Computed values

1. Co₈Ir (I4/mmm, tetragonal): vdW-DF-cx theoretical band gap Eg 0.0 eV
2. C28H12F4N4O2S2 (P-1), at 3 GPa: HSE06+D3 theoretical smallest valence-to-conduction band gap at the same k-point 0.819 eV
3. Al₃Fe₂ (P3̄m1, trigonal): HSE (remark: not the ground state; doubtful: it includes the strain energy of another functional's geometry) formation energy from the elements -0.1 eV/atom
4. Ca₂CdSe₄Zn (Pmm2, orthorhombic): HSE (remark: doubtful: it includes the strain energy of another functional's geometry) energy relative to the I4̄2m ordering 5.102 meV/atom
5. Ba2BiTaO6 (C2/m), -4.5% uniaxial strain along [010]: DFT-LDA theoretical smallest valence-to-conduction band gap at the same k-point 2.154 eV; vs lab value: Ba2BiTaO6 (R-3): band gap 3.2 eV (film, 40 nm, optical absorption)
6. AlGa₇Se₅Te₃ (P3m1, trigonal), (0001)-plane biaxial strain: +1.5%: rev-vdW-DF2 (remark: doubtful: the gap is so narrow that the bands may be crossed or inverted) theoretical smallest valence-to-conduction band gap at the same k-point 0.068 eV
7. B₃Cr₅ (I4/mcm, tetragonal), +1.5% equibiaxial strain in (001), other strain components zero: GGA-PBEsol theoretical band gap Eg 0.0 eV; vs lab value: unstrained B3Cr5 (I4/mcm): band gap 0 eV (metallic, no gap)
8. FeGaHfPd (F4̄3m, cubic): HSE (remark: not the ground state) formation energy from the elements -0.4 eV/atom
9. C₁₆H₈Br₈GaS₄Se₈ (C2/c, monoclinic): rVV10 theoretical band gap Eg 0.0 eV
10. FeAu (P4/mmm): GGA-PBEsol elastic constant C12 125.4 GPa, elastic constant C13 157.7 GPa, elastic constant C33 215.4 GPa, elastic constant C44 87.89 GPa, largest on-site spin moment 2.890 Bohr magnetons, Poisson's ratio from the Hill-averaged bulk and shear moduli 0.358; vs lab value: FeAu (P4/mmm): ordered moment 2.5 μB (film, for Fe)
11. Co₇FeSnTa₃ (R3m, rhombohedral): PBEsol+DMFT largest long-lived d-shell local moment in the paramagnetic state 0.939 Bohr magnetons, maximum equal-time d-shell moment 1.968 Bohr magnetons, quasiparticle mass renormalization 1.572
12. Cd₂P₄SiSn (I4̄, tetragonal): PET-OMAD-S (machine-learned potential) cell volume per atom 23 Å^3/atom
13. Ba2CoZnO2S2 (P3m1): HSE absorption edge at α = 10 μm⁻¹ 3.923 eV, R(589 nm) 12.89 %, refractive index at 589 nm 2.120, optical constant k at λ = 589 nm 0.000, refractive index at 193 nm 2.514, optical constant k at λ = 193 nm 0.927
14. C₇Ge₂Sn₃ (P3m1, trigonal): GGA-PBEsol formation energy from the elements 1.0 eV/atom
15. IrNi₄RuSi₆ (Pmm2, orthorhombic): SevenNet-l3i5 (machine-learned potential) GH 55.84 GPa, E_VRH 153.3 GPa, Poisson's ratio from the Hill-averaged bulk and shear moduli 0.372, vL (polycrystal) 5.914 km/s, vt (polycrystal) 2.666 km/s, Debye temperature derived from elastic moduli 388.1 K
16. CoY₃Zn₂ (P4/mmm, tetragonal): optPBE-vdW (remark: doubtful: the average over energy may be far from the value at the Fermi level itself, and can even change the other way) DOS within ~0.2 eV of EF 0.771 states/eV per atom
17. MoAu3 (I4/mmm): GGA-PBEsol theoretical band gap Eg 0.0 eV
18. Al₄Fe₃ (C2/m, monoclinic): r²SCAN Al-site bond length averaged over the 5 nearest neighbours 2.572 Å
19. GaGeMn (P4/nmm, tetragonal), (001)-plane biaxial strain: -2%: GGA-PBEsol strain perpendicular to the (001) plane 1.129 %
20. SeTe₇W₄ (P3m1, trigonal): r2SCAN+rVV10 formation energy from the elements -0.1 eV/atom
21. C₄H₁₂Al₂B₁₂Cl₁₂ (P2₁/c, monoclinic), external pressure of 3 GPa: r2SCAN+D4 cell volume per atom 13 Å^3/atom; vs lab value: C4H12Al2B12Cl12 (P21/c) at ambient pressure: volume 15.47 Å³/atom (100 K, diffraction)
22. PdS₆Ti₂ (P1̄, triclinic): SevenNet-0+D3(BJ) (machine-learned potential) lowest zone-centre optic mode frequency (negative when imaginary) 68.27 cm⁻¹
23. F₆MgV (C2/m, monoclinic): GGA-PBEsol magnetic moment 0.1 μB/atom
24. Cs3Na6SbAs2O12 (I222): SevenNet-0 (machine-learned potential) B0 37 GPa
25. AlGaIn₂Ni₁₂ (I4/mmm, tetragonal), (001)-plane biaxial strain: -1.6%: PBEsol+DMFT largest long-lived d-shell local moment in the paramagnetic state 0.181 Bohr magnetons, maximum equal-time d-shell moment 1.009 Bohr magnetons, quasiparticle mass renormalization 1.738
26. S₃Sb₄ (R3̄m, rhombohedral), +2% equibiaxial strain in (0001), other strain components zero: BEEF-vdW E_strain 6.761 meV/atom, mean in-plane normal stress in the tension-positive convention 1.859 GPa
27. PuPt5 (R3m): rVV10 DOS within ~0.4 eV of EF 1.403 states/eV per atom, largest on-site spin moment 4.382 Bohr magnetons
28. vacancy-ordered double perovskite Br₆Rb₂Se (Fm3̄m, cubic), +1.2% uniaxial deformation along [111]: r²SCAN theoretical smallest valence-to-conduction band gap at the same k-point 2.272 eV
29. gamma′-trinickel aluminide (Pm3̄m, cubic), +2% equibiaxial strain in (001), other strain components zero: GGA-PBEsol DOS within ~0.2 eV of EF 0.914 states/eV per atom, ⟨vF⟩ 2.334 10⁵ m/s, degree of spin polarisation around EF -42.14 %, largest on-site spin moment 0.269 Bohr magnetons, E_strain 11.38 meV/atom, mean in-plane normal stress in the tension-positive convention 7.930 GPa; vs lab value: unstrained Ni3Al (cubic Cu3Au type (L1_2), Pm-3m): ordered moment 0.075 μB (for Ni, magnetisation)
30. selenium trioxide (Ama2, orthorhombic): LMBJ theoretical band gap Eg 4.4 eV
31. Ge₃N₈Si₃ (P6̄, hexagonal): GAM GH 108.0 GPa, E_VRH 274.0 GPa, elastic constant C11 344.5 GPa, elastic constant C12 153.4 GPa, elastic constant C13 79.71 GPa
32. RuCo2NiRh2Al6 (Pmm2): GGA-PBEsol formation energy from the elements -0.8 eV/atom